First-principles data

| formula | symmetry | case | functional | remark | result | experiment |
|---|---|---|---|---|---|---|
| cesium calcium phosphate | P63 | - | a hybrid's calculation of manganese's light (HSE06 ΔSCF on r2SCAN+U's structure, scaled to measurement) | - | energy of Mn²⁺'s emission 2.47 eV | - |
| Hg3S2F2 | I213 | - | r2SCAN meta-GGA | - | net moment 0.0 μB per atom | - |
| LuNiGa4 | Cmcm | - | r2SCAN meta-GGA | - | density 8.71 g/cm³; energy above competing phases -2 meV/atom; cohesive energy 3.90 eV/atom; states at Fermi level 0.27 per eV per atom | - |
| CaLaTeI3 | P21/m | - | r2SCAN+rVV10 | - | energy of formation -1.8 eV per atom | - |
| WSe2: monolayer WSe2 with 2 Nb added, and 1 Se and 2 W removed, structure 0049d6 | - | - | r2SCAN meta-GGA | - | energy from the start -0.30 eV | - |
| LuPt | Pm-3m | - | r2SCAN+rVV10 | - | energy of formation -1.3 eV per atom | LuPt (Pnma): formation enthalpy = -236.8 kJ/mol (298 K, high temperature calorimetry) |
| TlZrTe2 | P3m1 | - | r2SCAN meta-GGA | - | volume 33 Å³ per atom | - |
| Th3GeO8 | I-42m | - | r2SCAN meta-GGA | - | energy of formation -3.5 eV per atom | - |
| LiBaSb | Pnma | - | r2SCAN+rVV10 | - | net moment 0.0 μB per atom | - |
| Cs2SrTa2O7 | I4/mmm | - | r2SCAN meta-GGA | - | energy of formation -3.0 eV per atom | - |
| La3C2N2 | C2/m | (112)-oriented surface | r2SCAN+rVV10 | - | surface energy 0.8 J/m² | - |
| GaAlPSe | P-3m1 | - | optB86b-vdW | - | theoretical excess of a free layer's least direct gap over its band gap 0.17 eV; depth of a free layer's highest filled level below the vacuum's 5.00 eV; step in the vacuum level across a free layer 0.00 eV; theoretical excess of a free layer's band gap over the crystal's 0.43 eV; net moment of a free layer 0 μB per nm² | - |
| Sr3BN3 | P4/mmm | gap: HSE06, wavelength: 589, thickness: 500 | r2SCAN with independent particles and HSE06's gap, where absorption reaches 1 per μm | 0.55 eV above the gap | photon energy at which absorption reaches 1 per μm 1.88 eV | - |
| CsTc2P2 | I4/mmm | no spin | DFT (PBE) | - | volume 23 Å³ per atom | - |
| titanium triselenide | P21/m | - | r2SCAN+rVV10 | - | density 5.42 g/cm³; energy above competing phases 13 meV/atom; cohesive energy 4.21 eV/atom | - |
| SrBi2O6 | P-31m | (10-11)-oriented surface | r2SCAN+rVV10 | - | semilocal ionisation energy 7.64 eV; semilocal electron affinity 5.87 eV | - |